r²SCAN+D3 gives Na2Mg(CO3)2 (space group R-3) a cell length a of 4.911 Å and a c-axis length of 16.118 Å. As measured, it has a = 4.942, c = 16.406 Å (diffraction).
r2SCAN gives Y5Sn3 (space group P6_3/mcm) a mean atomic volume of 28.7 Å³ per atom. Experimentally, it has a volume of 28.03 Å³/atom (diffraction).
PBE gives orthorhombic Sb2Se3 (space group Pnma) a high-frequency dielectric constant of 15.5. Experimentally, it has an electronic permittivity of 15.1 (Sb2S3 type, single crystal, along c, 300 K, infrared reflectivity).
HSE06 gives Dy4GaSbS9 (space group Aea2) (remark: 4f levels left out) a computed minimum direct band gap of 3.18 eV. As measured, it has a band gap of 2.58 eV (orthorhombic).
optB86b-vdW predicts that Pt2Al3 (space group P-3m1) has a mean atomic volume of 16.1 Å³ per atom.
B3LYP predicts that B2 HfCo (space group Pm-3m) has a net magnetic moment μ of 0.49 Bohr magnetons per atom.
r²SCANh gives Eu3Fe5O12 (space group Ia-3d) a spin contribution to the Eu magnetic moment of 5.96 μ_B and a spin contribution to the Fe magnetic moment of 3.97 μ_B.
r²SCAN, corrected for spin-orbit coupling gives alpha-Bi2O2(SeO3) a computed minimum direct band gap of 3.11 eV.
BLYP predicts that FeTe2O5Br (space group P21/c) (remark: it relaxed far from the starting structure) has a spin contribution to the Fe magnetic moment of 3.64 μ_B. When it is measured, the ordered moment is 4.02 μB (single crystal, for Fe, amplitude of incommensurate modulated moment, combined 1.8 K and 5 K data, neutron diffraction).
BLYP gives CuAs2O4 (space group P42/mbc) (remark: it relaxed far from the starting structure) an isotropic modulus of rigidity of 5.28 GPa, a polycrystalline Young's modulus E of 12.8 GPa, an isotropic Poisson's ratio of 0.208, a C11 of 2.2 GPa, a C12 of 0.8 GPa and a C13 of 1.2 GPa.
optB88-vdW gives ZnB12O14(OH)10 (space group P2_1/c) an E_f of -2.06 eV/atom.
optB88-vdW predicts that pyrite CoS2 has an isotropic modulus of rigidity of 71.0 GPa, a polycrystalline Young's modulus E of 177 GPa, an isotropic Poisson's ratio of 0.249, a C11 of 212 GPa, a C12 of 70.1 GPa and a C13 of 70.1 GPa.